Compound, Space group, System, Theory, Remark, Result, observed
Na2CuMnF7, #74, -, r²SCAN, -, max. atomic spin moment ms 3.770 μ_B, -
ordered Hf0.4Zr0.2Ti0.4S2, -, "2D form, in-plane uniaxial ε = -0.5%, ⊥ shortest lattice translation", GGA-PBEsol, -, in-plane transverse strain 0.099 %, -
ScVBr6, #162, uniaxial strain ∥ [1-100]: -1%, optB88-vdW, -, density of states N(E) averaged over approximately EF ± 0.2 eV 0.735 states/eV per atom; spin polarization near EF 100 %; max. atomic spin moment ms 1.903 μ_B, -
La2MnAlO6, #123, at a pressure of 4 GPa, GGA-PBE, -, "unit-cell parameter a 5.448 Å; c 3.830 Å; calculated density 6.655 g/cm³; mean NN distance 2.057 Å; ⟨dNN⟩ (Mn site, 6-fold coordination) 1.954 Å", -
CoTi, #221, -, GGA-PBEsol, -, volume 12.7 Å3/atom, -
ZrMoN2, #164, -, WC, -, average Fermi velocity 3.443 10⁵ m/s, -
WZrS2Te2, #187, -, PBE+D3(BJ), -, density of states N(E) averaged over approximately EF ± 0.2 eV 0.516 states/eV per atom, -
c-BN, -, at a pressure of 4.5 GPa, r²SCAN, -, unit-cell parameter a 3.596 Å; calculated density 3.544 g/cm³; mean NN distance 1.557 Å; shortest bond length from B to its first coordination sphere 1.557 Å; maximum first-shell B–neighbour separation r_max 1.557 Å; volume strain εV -1.119 %, "BN (cubic, F-43m) at ambient pressure: density 3.48 g/cm³ (theoretical full density); BN (zincblende, F-43m) at ambient pressure: a = 3.615 Å (298 K)"
ScYN2, #123, -, PET-OMat-S (machine-learned potential), -, bulk modulus B0 170 GPa, -
ordered Hf0.4Zr0.6O2, #139, ε_biax = +1% in the (001) plane, GGA-PBE, -, volume 11.2 Å3/atom, -
NaAgClBr, R3m, -, MACE-MPA-0 (machine-learned potential), -, E_form -1.14 eV/atom, -
Ga2AlN3, #71, uniaxial strain ∥ [100]: -3%, GGA-PBEsol, -, calculated band gap 1.14 eV, "Ga2AlN3 (alloy, P63mc): band gap 4.09 eV (film, photoluminescence peak)"
ordered W0.5Mo0.5O2, #187, -, PBE+D3(BJ), -, unit-cell parameter a 2.817 Å; c 10.00 Å; calculated density 8.307 g/cm³; mean NN distance 2.039 Å; shortest bond length from Mo to its first coordination sphere 2.034 Å; maximum first-shell Mo–neighbour separation r_max 2.034 Å, -
pyrophanite (MnTiO3), #148, -, AM05, -, magnetic moment per atom 0.00 Bohr magnetons per atom, -
cubic TiS2, -, -, PBE+D3(BJ), -, polycrystalline longitudinal sound velocity 5.484 km s⁻¹; polycrystalline transverse sound velocity 3.173 km s⁻¹; Debye temperature from elastic wave velocities 396.7 K, "TiS2 (P-3m1): Debye temperature 234 K (calorimetric, from T^3 term below 7 K, low-temperature heat capacity)"
MnRhAsBi, #156, -, SCAN, -, magnetic moment per atom 1.07 Bohr magnetons per atom, -
ordered Hf0.5Zr0.5SnSe4, -, "2D form, in the unit cell of HfZrSn2S8", GGA-PBEsol, -, valence band maximum below the vacuum level 5.40 eV, -
fcc Pd, -, -, GFN1-xTB (tight binding), -, polycrystalline longitudinal sound velocity 3.866 km s⁻¹; polycrystalline transverse sound velocity 1.067 km s⁻¹; Debye temperature from elastic wave velocities 144.3 K, "longitudinal speed of sound 4540 m/s, or 4.54 km/s (fcc, 293 K), transverse speed of sound 1900 m/s (fcc), Debye temperature 274 K (compiled low-temperature limit)"
Mn2CdZnO4, P4/mmm, -, GGA-PBE, not the ground state, "calculated density 6.225 g/cm³; mean NN distance 2.270 Å; unit-cell parameter a 4.545 Å; c 4.541 Å; ⟨dNN⟩ (Mn site, 6-fold coordination) 2.272 Å", -
Hg2O, #224, at a pressure of 1.5 GPa, r²SCAN, -, volume 22.7 Å3/atom, -
Mg3PAs, #25, -, r2SCAN+D3(BJ), doubtful, harmonic mean of the directional hole effective masses 0.418 mₑ, -
Cd2SSe, P3m1, -, HSE, -, calculated band gap 1.35 eV, -
ordered Sc0.5In0.5N, #156, ε_biax = -2% in the (0001) plane, r²SCAN, -, εs 11.7, -
SnSSe, #10, -, PBE+D3(BJ), -, calculated band gap 0.72 eV, "SnSSe (alloy, P-3m1): band gap 1.59 eV (nanostructure, diffuse reflectance)"